{"compound": "alumotantite (TaAlO₄)", "method": "DFT (PBE)", "lattice constant a [Å]": 4.500, "lattice constant b [Å]": 11.37, "lattice constant c [Å]": 4.793, "density [g/cm³]": 7.367, "mean distance to the nearest neighbour [Å]": 1.901, "shortest distance between two atoms [Å]": 1.891, "measured": "a = 4.473, b = 11.308, c = 4.775 Å (diffraction, on the paper's own axes), density 7.47 g/cm³ (alumotantite)"}
{"compound": "Ga4C", "space_group": "R-3m", "method": "DFT (PBE)", "lattice constant a [Å]": 7.669, "lattice constant c [Å]": 17.53}
{"compound": "FeCo", "system": "(110)-oriented film, ~10 Å thick", "method": "DFT (PBEsol)", "lattice constant a [Å]": 2.803, "lattice constant b [Å]": 3.964, "mean distance to the nearest neighbour [Å]": 2.392, "height between the outermost atoms [Å]": 8.030}
{"compound": "CoFe₆Mn", "space_group": "#123", "system": "Pd-on-Co substitution (Pd_Co), 1 out of 4", "method": "DFT (PBE)", "lattice constant a [Å]": 5.707, "lattice constant c [Å]": 2.840, "mean distance from the doped site to its 8 nearest neighbours [Å]": 2.546, "change in volume per atom [%]": 1.619}